DFT results

Task: estimate the PET-MAD-S 1.6 (machine-learned potential) result for ordered Sn0.5Ge0.5O2 (No. 65).
Answer: volume 10.7 A^3/atom

Task: estimate the PET-MAD-S 1.6+D3(BJ) (machine-learned potential) result for AgBiOCl2 (No. 63).
Answer: volume 20.9 A^3/atom

Task: estimate the PET-OMat-S (machine-learned potential) result for TiVO4 (No. 26).
Answer: volume 16.8 A^3/atom

Q: What does GFN1-xTB (tight binding) give for 2H-Si0.5Ge0.5?
A: The volume is 23.2 A^3/atom.

Task: estimate the PBE+D3 result for Ag3In2BiO6 (No. 12).
Answer: volume 16.4 A^3/atom

Task: estimate the DFT-PBEsol result for TiVMn2B2 (No. 42).
Answer: volume 9.7 A^3/atom

Q: What does PBE+D3(BJ) give for Zr2TiSSe5 (No. 8)?
A: The volume is 22.7 A^3/atom.

Task: estimate the DFT-PBE result for Fe3Co2NiSn6 (No. 65).
Answer: volume 17.8 A^3/atom

Task: estimate the DFT (r2SCAN) result for ordered CdSe0.25Te0.75 (No. 8).
Answer: volume 33.6 A^3/atom

Task: estimate the AM05 result for Zr8SiCN6 (No. 12).
Answer: volume 12.8 A^3/atom

Task: estimate the DFT-PBE result for BaSrTi2O6 (No. 225).
Answer: volume 12.8 A^3/atom

Q: What does DFT-PBEsol give for ordered AlAs0.75Sb0.25 (No. 38)?
A: The volume is 24.4 A^3/atom.

Q: What does revPBE give for tetragonal perovskite SrHfO3?
A: The volume is 14.3 A^3/atom.

Task: estimate the DFT-PBE result for orthorhombic ZnSiN2 (Pna21).
Answer: volume 10.6 A^3/atom

Task: estimate the PBE+D3(BJ) result for Al2NP (No. 156).
Answer: volume 15.0 A^3/atom

Experimentally, PdSi (Pnma) has a volume of 14.51 Å³/atom (diffraction).
Q: What does SevenNet-l3i5 (machine-learned potential) give for MnP-type PdSi?
A: The volume is 15.1 A^3/atom.

Task: estimate the PBE+D3(BJ) result for Sr2CuO2I2 (No. 139).
Answer: volume 22.6 A^3/atom

Q: What does DFT (LDA) give for HfTi2N2O (No. 107)?
A: The volume is 10.0 A^3/atom.

When Ag (Fm-3m) is measured, the volume is 17.05 Å³/atom (293 K, diffraction).
Task: estimate the DFT (LDA) result for Ag (Fm-3m).
Answer: volume 16.1 A^3/atom

Q: What does DFT-PBE give for YTeF (No. 129)?
A: The volume is 20.8 A^3/atom.

Task: estimate the DFT-PBEsol result for TaNbPN (P1).
Answer: volume 13.3 A^3/atom

Measurements on La2Cu2In (P4/mbm) find a volume of 24.39 Å³/atom (diffraction).
Q: What does PET-OMat-S (machine-learned potential) give for La2Cu2In (No. 127)?
A: The volume is 24.4 A^3/atom.

Q: What does PET-OMat-S (machine-learned potential) give for Ag2Ti2SiGe (No. 31)?
A: The volume is 16.5 A^3/atom.

Q: What does PET-OMat-S (machine-learned potential) give for SrZrBi2 (No. 166)?
A: The volume is 32.5 A^3/atom.